Computed values

stannite-type InMn2CuSe4 (ε_[110] = +1%, uniaxial) was studied in r2SCAN, where its volume equals 24.8 Å³/atom.

cyclododecasulfur (sulphur) (under an applied pressure of 6 GPa) was studied in rev-vdW-DF2, where its volume equals 19.7 Å³/atom. Experimentally, S (Pnnm) at ambient pressure has a volume of 26.05 Å³/atom (diffraction).

Within HSE06, Au5Ge (R32, #155) is found to have a volume of 17.6 Å³/atom.

copper(II) tantalate (CuTa2O6) (P42/mnm, #136) was studied in SevenNet-l3i5 (machine-learned potential), where its volume equals 11.7 Å³/atom.